Simulation summary

GaAlO3 (space group Cm) / PBE0@PBE / calculated band-gap energy: 5.80 eV; vs measured: GaAlO3 (alloy, R-3c): band gap 6.45 eV (film, XPS energy-loss onset)
Ba2SrZr3O9 (space group Cmmm) / HSEsol / calculated band-gap energy: 4.62 eV
luzonite-type Al0.25Ga0.75As / HSE / calculated band-gap energy: 1.67 eV; vs measured: Al0.25Ga0.75As (alloy, F-43m): band gap 1.81 eV (film, 300 K, direct, reflectivity)
Co3Pd (space group Imm2), treated as non-magnetic / LAK / calculated band-gap energy: 0.00 eV
KBiO2 (space group R-3m) / LDA / calculated band-gap energy: 0.87 eV
Zn2GaSc3O8 (space group Cm) / GGA-PBE / calculated band-gap energy: 2.68 eV
W3S5Se, sheet / HSE / calculated band-gap energy: 2.45 eV
Cs2SnGeBr6 (space group P4/mmm), at the lattice parameters of Cs2SnGeI6 / GGA-PBEsol / calculated band-gap energy: 0.81 eV; vs measured: unstrained Cs2SnGeBr6 (alloy, Pm-3m): band gap 1.9 eV (diffuse reflectance)